Computed values

HSE06 gives Al2B2P3As (P3m1, trigonal) a volume of 16.3 Å³/atom.
GAM gives CeCo3B2 (P6/mmm, hexagonal) (+1% biaxial strain in the (0001) plane) a volume of 10.9 Å³/atom. Experiment gives unstrained CeCo3B2 (P6/mmm) a volume of 11.23 Å³/atom (diffraction).
PET-OMat-S (machine-learned potential) gives Ni5Cu2Au2 (Immm, orthorhombic) (+2% biaxial strain in the (001) plane) a volume of 12.9 Å³/atom.
r2SCAN gives NbNi3Ge2 (P63/mmc) a volume of 12.8 Å³/atom.
r²SCAN+rVV10 gives Co4MgIn3 (P4/mmm, tetragonal) a volume of 14.2 Å³/atom.
r2SCAN gives Ga2AlNAs2 (P3m1, trigonal) a volume of 18.8 Å³/atom.
rSCAN predicts that rocksalt zinc selenide has a volume of 18.8 Å³/atom. When ZnSe (F-43m) is measured, the volume is 22.76 Å³/atom (diffraction).
GAM predicts that BaCoZnAl (R3m, rhombohedral) has a volume of 23.3 Å³/atom.
PBEsol gives PbSn4S5 (R-3m, rhombohedral) (-1.2% uniaxial strain along [0001]) a volume of 24.0 Å³/atom.
r²SCAN+D3(BJ) predicts that TaS2 (tantalum disulfide) (R-3m, rhombohedral) has a volume of 19.7 Å³/atom. In the lab, TaS2 (Fmm2) shows a volume of 35.06 Å³/atom (diffraction).
PET-OMAD-S (machine-learned potential) predicts that KLaSn2O6 (P4/mmm, tetragonal) has a volume of 13.5 Å³/atom.
r²SCAN+D4 predicts that C10H2I2O2S2 (P21/c, monoclinic) (at 1.5 GPa) has a volume of 14.8 Å³/atom. In the lab, C10H2I2O2S2 (P21/c) at ambient pressure shows a volume of 16.37 Å³/atom (93 K, diffraction).
SCAN+rVV10 gives CS2 (carbon disulfide) (P42/mnm, tetragonal) a volume of 25.9 Å³/atom.
rev-vdW-DF2 predicts that ScSe3 (Cmcm, orthorhombic) (+1.2% uniaxial strain along [010]) has a volume of 21.4 Å³/atom.
OFR2 predicts that cubic perovskite barium bismuthate (at 6 GPa) has a volume of 15.8 Å³/atom. As measured, BaBiO3 (C2/m) at ambient pressure has a volume of 16.35 Å³/atom (diffraction).
CHGNet 0.3.0 (machine-learned potential) gives Mn4CoPtNi4 (P4/m, tetragonal) (+3% biaxial strain in the (001) plane) (remark: not the ground state) a volume of 12.4 Å³/atom.
PBEsol predicts that epsilon-Cu3Sn (Pmmn, orthorhombic) has a volume of 13.8 Å³/atom. When it is measured, the volume is 14.05 Å³/atom (diffraction).
SevenNet-0 (machine-learned potential) predicts that Nb3Si5C8 (P3m1, trigonal) (-1.2% uniaxial strain along [1-100]) has a volume of 11.7 Å³/atom.
rev-vdW-DF2 predicts that SnSTe (Pm, monoclinic) (Pm order with 63% unlike pairs) has a volume of 27.6 Å³/atom.
revTPSS predicts that RbKCdO2 (I4mm, tetragonal) (-3% biaxial strain in the (001) plane) has a volume of 22.6 Å³/atom.
r2SCAN predicts that La5Ag2Sn (I4/mcm) has a volume of 31.3 Å³/atom.
r2SCAN predicts that CaYZn2Ga2 (P-3m1, trigonal) (+2% biaxial strain in the (0001) plane) has a volume of 21.3 Å³/atom.
TM predicts that cubic titanium carbide has a volume of 10.1 Å³/atom. As measured, it has a volume of 10.13 Å³/atom (diffraction).
N12 predicts that Li2RhGa (F-43m, cubic) has a volume of 12.9 Å³/atom. Experiment gives it a volume of 13.72 Å³/atom (diffraction).